Calculated properties

* orthorhombic PdNiGe2 in Pmn21, -4.5% (001) biaxial strain, out-of-plane dimension fixed: r2SCAN meta-GGA near-Fermi-level density of states (DOS, window half-width ≈ 0.2 eV) 0.269 states/eV per atom, strain-induced change in total energy 72.17 meV atom⁻¹, mean in-plane stress (negative in compression) -19.22 GPa
* tetragonal PdGe2 in I4/mcm: WC near-Fermi-level density of states (DOS, window half-width ≈ 0.2 eV) 0.406 states/eV per atom
* fct PtCo: WC near-Fermi-level density of states (DOS, window half-width ≈ 0.2 eV) 1.093 states/eV per atom, average electron speed at the Fermi level 3.987 10⁵ m/s, spin polarization around the Fermi energy -60.19 %, maximum site-projected spin moment 1.844 μ_B [measured: ordered moment = 1.7 μB (for Co, on a powder)]
* rhombohedral Pb2CGe in R3m: PBE+D3 near-Fermi-level density of states (DOS, window half-width ≈ 0.2 eV) 0.404 states/eV per atom, average electron speed at the Fermi level 8.755 10⁵ m/s
* Cd3CTe in Pmmm, at 1 GPa: revTPSS near-Fermi-level density of states (DOS, window half-width ≈ 0.2 eV) 0.229 states/eV per atom
* tetragonal Al4Sr in I4/mmm, biaxially strained by +1.5% in the (110) plane: r2SCAN+D4 near-Fermi-level density of states (DOS, window half-width ≈ 0.2 eV) 0.247 states/eV per atom
* SnVSe4, 2D slab, cell parameters taken from TaSnSe4: PW91 near-Fermi-level density of states (DOS, window half-width ≈ 0.2 eV) 0.512 states/eV per atom
* trigonal HgInB2C2 in P-3m1: r2SCAN+rVV10 near-Fermi-level density of states (DOS, window half-width ≈ 0.2 eV) 0.279 states/eV per atom
* Ca7La in P-6m2, -1% biaxial strain in the (0001) plane: DFT (PBEsol) near-Fermi-level density of states (DOS, window half-width ≈ 0.2 eV) 1.484 states/eV per atom, strain-induced change in total energy 1.642 meV atom⁻¹, mean in-plane stress (negative in compression) -0.514 GPa
* rhombohedral NiRuGe4 in R-3m: DFT (PBEsol) near-Fermi-level density of states (DOS, window half-width ≈ 0.2 eV) 0.473 states/eV per atom
* GeSiBi2Cl2 in Pmm2: r2SCAN+D3(BJ) (remark: doubtful) near-Fermi-level density of states (DOS, window half-width ≈ 0.2 eV) 0.300 states/eV per atom
* Ni6SbSe2 in I4mm: optB88-vdW near-Fermi-level density of states (DOS, window half-width ≈ 0.2 eV) 0.865 states/eV per atom